DFT results

According to PET-MAD-S 1.6 (machine-learned potential), Au2In2Sb (P-3m1) has a volume of 23.8 Å³/atom. According to rev-vdW-DF2, Ga2AlInSe2S2 (P3m1) (1 + 1 superlattice) has a volume of 24.5 Å³/atom. At the PBEsol level, LuScCu2Si2 (P-3m1) (superlattice, 1/1 stacking) shows a volume of 16.2 Å³/atom. At the PET-MAD-S 1.6 (machine-learned potential) level, LaSc2Si (Cmcm) shows a volume of 25.3 Å³/atom. According to r2SCAN, VCrB2 (C2/m) (superlattice, 4/4 stacking) has a volume of 8.6 Å³/atom. At the MACE-MPA-0 (machine-learned potential) level, Pt2Al3 (P-3m1) shows a volume of 16.2 Å³/atom. According to r2SCAN, HfZrB (P2/c) (superlattice, 2/2 stacking) has a volume of 16.6 Å³/atom. Experiment gives FeSi2 (P4/mmm) a volume of 12.88 Å³/atom (diffraction). At the r2SCAN level, FeSi2 (P4/mmm) shows a volume of 12.2 Å³/atom.